Pb2OFCl (space group Cmme, #67) was studied in GGA-PBE, where its lattice constant a equals 5.839 Å, its lattice constant b equals 12.84 Å, its lattice constant c equals 5.886 Å, its density equals 7.298 g/cm³ and its mean distance to the nearest neighbour equals 2.548 Å. In the lab, it shows a = 5.729, b = 12.56, c = 5.729 Å (diffraction, on the paper's own axes).
LaOCl (space group P4/nmm, #129) was studied in PBE0, where its computed smallest direct gap equals 6.387 eV.
Within DFT-LDA, SrSe (space group Fm-3m, #225) (+2.4% shear, axes [001] and [110]) is found to have a hole mass (harmonic mean over directions) of 0.379 m_e, an energy relative to the unstrained cell of 1.136 meV/atom and a shear stress of 0.529 GPa.
Within GGA-PBE, YSc2N3 (space group C2/m, #12) (remark: without LO-TO splitting) is found to have a highest zone-center phonon frequency of 599 cm⁻¹.